Calculated properties

Within PBEsol, orthorhombic Mn3FeCo2Ni6 intermetallic (Pmm2) ((001) plane strained biaxially by +2%, remaining dimensions unchanged) is found to have a mean nearest-neighbour (NN) spacing of 2.434 Å, a shortest Co–neighbor distance in the first coordination shell of 2.379 Å and a distance from cobalt to the furthest atom in its first coordination sphere of 2.532 Å.
Within HSE06, trigonal Cd6S2SeTe3 (P3m1) (-1.6% isotropic strain within the (10-10) plane) is found to have a c-axis lattice parameter of 21.43 Å, a volumetric mass density of 5.480 g/cm3, a mean nearest-neighbour (NN) spacing of 2.649 Å, a shortest Te–neighbor distance in the first coordination shell of 2.772 Å, a distance from tellurium to the furthest atom in its first coordination sphere of 2.813 Å and a (10-10) out-of-plane strain of 1.610 %.
hexagonal YCu2Sb (yttrium copper antimonide) (P63/mmc) was studied in PET-OMat-S (machine-learned potential), where its bulk modulus K equals 83 GPa.
Within HSE06, trigonal AgNiRhCl6 (silver nickel rhodium chloride) (P-31m) (in the unit cell of KNiRhCl6) is found to have a maximum site-projected spin moment of 1.641 μB.
tetragonal ScSiGeTaO8 (I-4m2) (+1.6% isotropic strain within the (001) plane) was studied in r2SCAN, where its calculated band gap equals 4.18 eV.
CaLaCo2Si4 (Amm2) was studied in PET-OMat-S (machine-learned potential), where its heat of formation equals -0.62 eV atom⁻¹.
monoclinic Cd2HgSe2Te (Cm) was studied in r2SCAN, where its heat of formation equals -0.52 eV atom⁻¹.
orthorhombic Mg3MnO4 (magnesium manganese oxide) (Pmmm) was studied in LDA, where its reciprocal of the direction-averaged inverse hole effective mass equals 1.672 mₑ, its isotropic shear modulus μ (Hill approximation) equals 108.5 GPa, its E_Hill equals 269.6 GPa, its maximum site-projected spin moment equals 4.062 μB, its E_MCA (positive: easy axis, negative: easy plane) equals 0.007 meV atom⁻¹ and its magneto-crystalline anisotropy energy (MAE) per volume (positive values favour an easy axis) equals 0.128 MJ/m³.
trigonal RbCrS2O8 (P-3) (in the unit cell of KCrS2O8) was studied in PBEsol, where its mean nearest-neighbour (NN) spacing equals 1.636 Å and its average distance from the Rb site to its 6 nearest neighbors equals 2.898 Å.
Within PET-OMat-S (machine-learned potential), orthorhombic Sr2Co2CuO5 (strontium cobalt copper oxide) (Amm2) is found to have a frequency of the lowest Γ-point optical mode (negative values denote imaginary frequencies) of -109.5 cm-1.
monoclinic Sn4H8N2S2 (C2/c) was studied in rVV10, where its effective mass of electrons equals 0.62 mₑ.
Pd2NiSn (P4/nmm) was studied in PET-OMat-S (machine-learned potential), where its frequency of the lowest Γ-point optical mode (negative values denote imaginary frequencies) equals 73.28 cm-1.
orthorhombic PbSiO3 (Pmmn) (in the unit cell of PbCO3) was studied in r2SCANh, where its calculated band gap equals 4.70 eV.
Within MS0, Mg6SnO8 (Fm-3m) (-0.75% biaxial strain in the (001) plane) (remark: doubtful) is found to have a reciprocal of the direction-averaged inverse hole effective mass of 1.565 mₑ.
tetragonal BaSrZr2O6 (barium strontium zirconium oxide) (I-42m) was studied in PBEsol, where its volume per atom equals 14.1 Å^3/atom.
RuPtCoAl3 (P4mm) (+3% biaxial strain in the (001) plane) was studied in BLYP, where its mean density of states in a window of roughly ±0.2 eV centred on E_F equals 0.318 states/eV per atom, its spin polarization around the Fermi energy equals 1.19 % and its maximum site-projected spin moment equals 0.384 μB.
rhombohedral Sr2HfPbO6 (strontium hafnium lead oxide) (R3) was studied in HSE06, where its calculated band gap equals 3.95 eV.
Within HSE06, V2Mn3CoPb2 (R3m) is found to have a heat of formation of 0.96 eV atom⁻¹.
Within DD-r2SCANH, BeZnGe2N4 (Ama2) is found to have a calculated band gap of 3.46 eV.
Within GW (G0W0 from r2SCAN), orthorhombic C6H6O7 (P212121) (at 2 gigapascals) is found to have a calculated minimum direct band gap of 7.852 eV.
AuFeClBr3 (P1) was studied in rev-vdW-DF2, where its net spin moment equals 0.00 Bohr magnetons per atom.
Within PBEsol, cubic Li6PO5I (F-43m) (+1% isotropic strain within the (001) plane) is found to have an effective mass of electrons of 0.51 mₑ.
Within LDA, α-PbO2 (Pbcn) is found to have a calculated band gap of 0.00 eV. When PbO2 (β, P42/mnm) is measured, the optical gap is 1.7 eV.
monoclinic Na2AuCoO4 (sodium gold cobalt oxide) (Pm) (at 6 gigapascals) was studied in PBEsol, where its calculated band gap equals 0.51 eV.
Within r2SCAN, tetragonal Np2Te5 (neptunium telluride) (P42/nmc) (uniaxially strained by +1.5% along [110]) is found to have a net spin moment of 0.98 Bohr magnetons per atom.
Within PBEsol, monoclinic Co3Ag2Cu intermetallic (C2/m) (in the unit cell of Co3Pt2Cu) is found to have a mean density of states in a window of roughly ±0.2 eV centred on E_F of 0.837 states/eV per atom, a spin polarization around the Fermi energy of -61.70 % and a maximum site-projected spin moment of 1.617 μB.
Within HSE06, tetragonal UGa3 intermetallic (P4/mmm) (remark: not the ground state) is found to have a calculated band gap of 0.00 eV. Measurements on UGa3 (Pm-3m) find a band gap of 0 eV (a metal, no gap).
orthorhombic Co6AgRu2Al6 intermetallic (Fmmm) was studied in PBEsol+DMFT, where its highest long-lived on-site d-electron moment in the paramagnetic (PM) phase equals 0.719 μB, its largest unscreened (instantaneous) d-shell local moment equals 1.515 μB and its mass enhancement factor equals 2.447.
Within HSE06, tetragonal Mg2LaInSi (magnesium lanthanum indium silicide) (I4mm) is found to have a calculated band gap of 0.00 eV.
Within GLLB-SC, monoclinic Ba2BiTaO6 (barium bismuth tantalum oxide) (C2/m) ((010) plane strained biaxially by +3%, remaining dimensions unchanged) is found to have a calculated minimum direct band gap of 4.511 eV. When Ba2BiTaO6 (R-3) is measured, the band gap is 3.2 eV (film, 40 nm, optical absorption).
tetragonal Mn5Fe4Rh intermetallic (P4/mmm) was studied in PBEsol+SOC, where its mean density of states in a window of roughly ±0.2 eV centred on E_F equals 1.122 states/eV per atom, its maximum site-projected spin moment equals 2.623 μB and its max. abs. orbital moment on a single atom equals 0.033 μB.
orthorhombic PbSi4C3Ge2 (Imm2) was studied in r2SCAN+rVV10, where its mean density of states in a window of roughly ±0.2 eV centred on E_F equals 0.134 states/eV per atom.